cubic BaZrO3 in Pm-3m by B3LYP (remark: without LO-TO splitting) -> highest optical phonon frequency at Γ 480 cm-1 [expt.: highest zone-centre phonon = 520 cm⁻¹ (cubic perovskite, ceramic, IR spectroscopy)]
CsGeB3O7 in Pna2_1 by LDA -> E_form -2.5 eV per atom
monoclinic Sm2O3, geometry: r2SCAN by PBE0 (remark: 4f levels left out) -> calculated Eg^dir 6.16 eV [expt.: Sm2O3 (B-form, C2/m): optical gap = 5.04 eV (film, 298 K, UV absorption edge)]
tetragonal PbTiO3 in P4mm by HSE06, corrected for spin-orbit coupling -> calculated Eg 3.2 eV
chalcostibite CuSbS2 by PBE+D3 -> E_form -0.3 eV per atom [expt.: formation enthalpy = -127 kJ/mol (at 298 K, by electromotive force measurements)]
Mn3Sn in P6_3/mmc by vdW-DF3-opt2 -> E_form 0.1 eV per atom
Bi2Hg3S2Cl8 in C2/m by AM05 -> a-axis lattice constant 13.041 Å, b-axis lattice constant 7.501 Å, c lattice constant 9.460 Å, crystallographic angle β 117.33 deg [expt.: a = 12.938, b = 7.383, c = 9.261 Å (on the paper's own axes)]
BaSi2O5 in Pnma by HSEsol -> a-axis lattice constant 13.425 Å, b-axis lattice constant 7.646 Å, c lattice constant 4.610 Å [expt.: a = 13.538, b = 7.696, c = 4.636 Å (powder XRD, on the paper's own axes)]
pyrite-type RhSe2 in Pa-3 by vdW-DF3-opt2 -> net spin moment 0.0 μ_B/atom
LaCuOS in P4/nmm by LDA -> a-axis lattice constant 3.899 Å, c lattice constant 8.299 Å [expt.: a = 3.996, c = 8.517 Å (diffraction)]
rock-salt CaTe by r²SCAN+D4 -> average volume per atom 32 A^3/atom [expt.: volume = 31.93 Å³/atom (diffraction)]
InF3 in R-3c by vdW-DF2 -> average volume per atom 16 A^3/atom [expt.: volume = 15.19 Å³/atom (diffraction)]
Ca3Ga3TaSi2O14 in P321 by revPBE+D3 -> incompressibility 103 GPa
Ga4SnSe7 in Pc by PBEsol -> average volume per atom 26 A^3/atom [expt.: volume = 26.25 Å³/atom (293 K, diffraction)]
CdSb in Pbca by rev-vdW-DF2 -> elastic stiffness coefficient c33 67.0 GPa, elastic stiffness coefficient c44 12.0 GPa, elastic stiffness coefficient c66 19.2 GPa
LiCaAlF6 in P-31c by MS2 -> elastic stiffness coefficient c33 110 GPa, elastic stiffness coefficient c44 51.7 GPa, elastic stiffness coefficient c66 38.8 GPa
SmRh2 in Fd-3m by optB88-vdW -> E_form -0.7 eV per atom [expt.: formation enthalpy = -196.5 kJ/mol (direct synthesis calorimetry at 1273 K)]
tetragonal scheelite BiVO4 by HSE06+D3 -> average volume per atom 12 A^3/atom [expt.: BiVO4 (Pbcn): volume = 13.46 Å³/atom (diffraction)]
Tl3CuNb2Se12 in P21/c by r²SCAN-L -> a-axis lattice constant 9.727 Å, b-axis lattice constant 13.602 Å, c lattice constant 17.205 Å, crystallographic angle β 118.09 deg
Pb4FeSb6S14 in P21/c by r²SCAN+D3 -> incompressibility 36 GPa
huanzalaite (MgWO4), geometry: r2SCAN by QSGW -> calculated Eg 6.5 eV [expt.: band gap = 4.06 eV (wolframite, monoclinic)]
TaPt3 in P2_1/m by r²SCAN+rVV10 -> E_form -0.8 eV per atom
Heusler Co2TiAl in Fm-3m by optB88-vdW -> E_form -0.6 eV per atom [expt.: formation enthalpy = -220 kJ/mol (powder, 298 K, high-temperature direct synthesis calorimetry)]
L12 FeNi3 in Pm-3m by B3LYP -> net spin moment 1.5 μ_B/atom [expt.: saturation moment per atom = 1.2 μB (Cu3Au type, ordered, approximate)]